{"formula": "PdIF", "sg": "I4mm, no. 107", "xc": "rev-vdW-DF2", "net spin moment [μB per atom]": 0.00}
{"formula": "LaAc3Fe4O12", "sg": "Pm", "xc": "PBE+U", "net spin moment [μB per atom]": 0.00}
{"formula": "AgIrF7", "sg": "C2/m", "xc": "r2SCAN", "remark": "the magnetic order is undecided", "largest atomic magnetic moment [Bohr magnetons]": 0.87, "magnetisation μ_0M [T]": 0.14, "ferromagnetic stabilization energy relative to the lowest competing magnetic order [meV per magnetic atom]": 0.0}
{"formula": "La4Cr3Ru3O18", "sg": "P-3", "xc": "r2SCAN", "formation enthalpy [eV/atom]": -2.44}
{"formula": "ScNi2Ge2", "sg": "I4/mmm", "xc": "r2SCAN", "net spin moment [μB per atom]": 0.00}
{"formula": "iron(II) titanate", "sg": "Cc, no. 9", "xc": "r2SCAN+U", "volume per atom [Å3/atom]": 10.5, "observed": "FeTiO3 (R-3): volume = 10.53 Å³/atom (diffraction)"}
{"formula": "CsKBa2F6", "sg": "P21/m", "xc": "r2SCAN", "formation enthalpy [eV/atom]": -3.60}
{"formula": "Ga2OsY", "sg": "P63/mmc, no. 194", "xc": "r2SCAN", "net spin moment [μB per atom]": 0.00}
{"formula": "ZnAu2Ca", "sg": "Cmcm, no. 63", "xc": "r2SCAN", "net spin moment [μB per atom]": 0.00}
{"formula": "YSc2Si2", "sg": "P4/mbm", "xc": "r2SCAN", "net spin moment [μB per atom]": 0.20}
{"formula": "Li3Sn", "sg": "P63/mmc", "xc": "PBE", "formation enthalpy [eV/atom]": -0.30}
{"formula": "ZrHfO2S2", "sg": "R3m, no. 160", "xc": "r2SCAN+rVV10", "net spin moment [μB per atom]": 0.00}